formula  space group  system  functional  remark  result  lab value
C4H7BrINTe2  Cc  +2% uniaxial strain along [001]  PBEsol  -  mean electron effective mass 2.02 electron masses  -
FeNiPtRh  Pmmm  -  LDA  -  net magnetic moment 1.16 μB per atom  -
IrKTe₂  P3̄m1  -  PBEsol  -  elastic constant C33 59.04 GPa; elastic constant C44 23.09 GPa; Poisson's ratio (Hill average) 0.259; longitudinal speed of sound in a polycrystal 3.458 km/s; transverse speed of sound in a polycrystal 1.971 km/s; elastic Debye temperature 215.7 K  -
AlCr₂O₆Y  R3  R3 chemical order, 50% hetero-pairs  r²SCAN  not the ground state  net magnetic moment 0.60 μB per atom  -
Ga₂La  P6/mmm  -  PET-MAD-S 1.6 (machine-learned potential)  -  volume 23.6 Å³ per atom  volume = 23.79 Å³/atom (diffraction)
rutile O₂V  -  +3% strain applied along the [110] axis  r²SCAN  -  density of states within about 0.2 eV of the Fermi level 0.469 states/eV per atom; spin polarisation near the Fermi level 100 %; largest spin moment on one atom 1.180 μB; energy relative to the unstrained cell 11.66 meV/atom; uniaxial stress, positive in tension 12.53 GPa  -
CoS₈Ti₄  C2/m  -  PET-OMat-S (machine-learned potential)  -  formation energy -1.22 eV per atom  -
Ba₂F₆Ni  I4/mmm  -  AM05+U  -  calculated band gap 4.35 eV  -